Simulation summary

Cs4(TeO4)(SeO4) (#156), without spin polarization | HSE06 | calculated electronic band gap 4.99 eV
CaPt3 (#221), (110) face | r²SCAN | work function Φ 4.09 eV
CuAl5Te8 (#111) | HSE06+D3 | net magnetization 0.00 μ_B/atom
Li2Cu3Ga (R-3m) | PBEsol | bulk elastic modulus 83 GPa
Zr2ZnAl3 (#65) | r²SCAN | ⟨γ⟩_Wulff 1.709 J m-2 | dominant facet family's share of the equilibrium crystal shape (ECS) area 39 % | degree of flatness of the equilibrium particle shape 1.05 | crystal elongation from the Wulff construction 1.07 | particle sphericity from the Wulff construction 0.94 | 5 nm particle formation energy -0.255 eV atom⁻¹
TlCu2O2 (Imma) | r²SCAN | degree of flatness of the equilibrium particle shape 1.1 | ⟨γ⟩_Wulff 0.618 J m-2
InAsSe (Pnma) | HSE06, on r2SCAN's cells | derivative of the HSE06 energy gap with respect to ln V 1.70 eV
BaReN3 (#15) | r²SCAN | calculated electronic band gap 2.09 eV
rock-salt ScSb (Fm-3m) | r2SCAN+rVV10, Reuss's bound at 300 K | r2SCAN Reuss-averaged bulk modulus at 300 K 69.9 GPa; vs lab value: bulk modulus 58 GPa (powder, synchrotron X-ray diffraction under pressure)
La3Sn4 (#63), (010) face | the study of adsorption in HSE06+D4 (starting from r2SCAN's structures) | O adsorption energy (HSE06+D4) -1.48 eV
BaGa2As2 (P21/c) | DD-RSH-CAM with spin-orbit coupling | calculated Eg^dir − Eg (DD-RSH-CAM) 0.15 eV
Ti3W (#11), (10-2) face | r²SCAN | surface energy γ 2.00 J m-2
half-Heusler ZrIrAs | r²SCAN | bulk elastic modulus 170 GPa
AgCuGa2O4 (#187) | DD-r2SCANH with spin-orbit coupling | calculated electronic band gap 2.00 eV
KAs (#19) | r²SCAN | crystal density 3.02 g/cm³ | signed distance to the hull of all other phases (positive above) -24 meV atom⁻¹ | cohesion energy 2.45 eV atom⁻¹
perovskite SrBiO3, (010) face | r²SCAN (remark: about 0.4 eV less on a face of like energy) | semi-local DFT electron affinity (EA) 4.16 eV | semi-local DFT ionization potential (IP) 4.88 eV